First-principles data

We ran DFT (LDA) on Ga substituting for Si in SnSi4Ge5 [I-4] (1 in 12) and found that its ΔE_sub is 0.24 eV.

We ran DFT-PBEsol on β-MoB [Cmcm] and found that its N(E) within ~0.2 eV of E_F is 0.449 states/eV per atom and its Fermi velocity averaged over the Fermi surface is 5.807 10⁵ m/s.

We ran DFT-PBE on the (100) facet of ordered Ga₀.₈Al₀.₂As [I4̄, #82] (thickness t = 18.2 Å) and found that its ionisation energy is 4.42 eV.

When an atomically thin sheet of BiSbSeTe₂ [R3m, #160] (layer count 3) is calculated with revPBE+D3(BJ) (remark: doubtful), the E_vac − E_CBM is 4.48 eV.

We ran AM05 on the (112̄0) facet of ordered CdS₀.₇₅Se₀.₂₅ [P3m1, #156] (thickness t = 4.2 Å) (remark: doubtful: it includes the strain energy of another functional's geometry) and found that its specific surface energy is 0.28 J m⁻².

When the (112̄0) facet of WMoN [R3m, #160] (thickness t = 7.2 Å) is calculated with DFT-PBEsol, the N(E) within ~0.2 eV of E_F is 0.805 states/eV per atom.

When the (111) facet of alpha-Fe (thickness t = 12.2 Å) is calculated with PW91 (remark: doubtful: it includes the strain energy of another functional's geometry), the specific surface energy is 2.92 J m⁻². In the lab, Fe (Im-3m) shows a mean surface energy of 1.95 J/m² (in ultra high vacuum or helium).

We ran DFT-PBEsol on GeO₂ [P6₃/mmc, #194] and found that its volume per atom is 20.8 Å^3/atom. In the lab, GeO2 (P42/mnm) shows a volume of 9.22 Å³/atom (diffraction).

We ran DFT-PBEsol on the (11-20) surface of Au2CuSn3 [R-3c] (11.1 Å film) and found that its work function φ is 4.39 eV.

We ran MACE-MPA-0 (machine-learned potential) on the neutral point defect v_O (next to 1 Cu) in Sr₂CuO₃ [Immm, #71] (pure-element reservoirs, 30-atom supercell) and found that its E_form is 3.67 eV.

When ZrTaIr2Si2 [Pmn21] is calculated with r2SCAN+rVV10, the N(E) within ~0.4 eV of E_F is 0.445 states/eV per atom.

When the neutral point defect v_Cl in CsCl [Cmmm, #65] (-3% biaxial strain in the (110) plane, 32-atom supercell) is calculated with DFT-PBE, the net magnetic moment of the simulation cell (spin only) is 1.003 μ_B and the highest spin moment of any atom is 0.016 μ_B.

When the (112̄0) facet of AlBP₂ [P3m1, #156] (thickness t = 7.0 Å) is calculated with DFT-PBEsol, the ionisation energy is 5.24 eV.

We ran DFT-r2SCAN on the point defect O_N (site 1 of 2) in hexagonal Cr₂N (substituted fraction x = 1/9) and found that its ΔE_sub is -0.32 eV.

When the (100) facet of InGa₂PAs₂ [Imm2, #44] (thickness t = 4.1 Å) is calculated with PET-OMAD-S (machine-learned potential), the specific surface energy is 0.56 J m⁻².

We ran HSE06@PBE on the (0001) facet of hexagonal Rb₃Sb [P6₃/mmc, #194] (thickness t = 16.7 Å) and found that its theoretical VBM–CBM gap is 0.72 eV. When Rb3Sb (cubic, Li3Bi type, Fm-3m) is measured, the band gap is 1.0 eV (p-type).